Calculated properties

Calculations on orthorhombic SrSi in Pnma, No. 62 with PBEsol yield a V/N of 26.6 Å^3/atom. Experimentally, SrSi (Cmcm) has a volume of 27.64 Å³/atom (diffraction).
Calculations on monoclinic Ag₂HgSnS₃Se in Cm, No. 8 with LAK yield an E_f of -0.34 eV per atom.
Calculations on orthorhombic TaPt in Pmma, No. 51 (-2% [001] uniaxial strain) with HSE06 yield a calculated bandgap of 0.00 eV. As measured, unstrained TaPt (phase not stated) has a band gap of 0 eV (a metal, no gap).
With MN12-SX, we obtain for orthorhombic CoCuAl₂ in Cmme, No. 67 a density of electronic states g(E) within roughly 0.2 eV on either side of the Fermi level of 0.066 states/eV per atom.
With LAK, we obtain for Y6AlGaSe4 in C2/m a density of electronic states g(E) within roughly 0.4 eV on either side of the Fermi level of 0.225 states/eV per atom.
Calculations on trigonal KLiZnO₂ in P3m1, No. 156 with r²SCAN yield a V/N of 12.6 Å^3/atom.
Calculations on tetragonal InAl₂BN₄ in P4̄2m, No. 111 (P = 10 GPa) with PBEsol yield a V/N of 9.8 Å^3/atom.
With PBEsol, we obtain for half-Heusler NbRuSb in F-43m (-2.4% biaxial strain in the (001) plane) a calculated bandgap of 0.23 eV.
Calculations on rock-salt TiC in Fm-3m (+2% uniaxial strain along [111]) with r²SCAN yield a density of electronic states g(E) within roughly 0.2 eV on either side of the Fermi level of 0.133 states/eV per atom, an energy relative to the unstrained structure of 5.370 meV atom⁻¹ and a uniaxial stress (tension positive) of 8.830 GPa.
With PET-MAD-S 1.6 (machine-learned potential), we obtain for cubic SrCu₂ in Fd3̄m, No. 227 an E_f of 0.07 eV per atom.
Calculations on hexagonal BaMg₃S₄ in P6₃/mmc, No. 194 with r²SCAN yield a calculated min. direct gap of 2.518 eV.
Calculations on trigonal BeZn₂Te₃ in P3m1, No. 156 with HISS+SOC yield a calculated bandgap of 2.69 eV.
With r2SCAN+SOC, we obtain for tetragonal AgSc₃As₂Se₂ in P4̄m2, No. 115 a reciprocal of the direction-averaged inverse hole effective mass of 1.030 m0.
Calculations on monoclinic BaBeGeO₄ in Cm, No. 8 (same cell size and shape as BaBeSiO₄) with r²SCAN (remark: without LO-TO splitting) yield a highest optical phonon frequency at Γ of 941 1/cm.
Calculations on AgHg2InSe3S in Cm with HSE06 yield a conduction-band effective mass of 0.05 m0.
Calculations on cubic AuLi₃ in Pm3̄m, No. 221 with PBEsol (remark: without LO-TO splitting) yield a highest optical phonon frequency at Γ of 419 1/cm.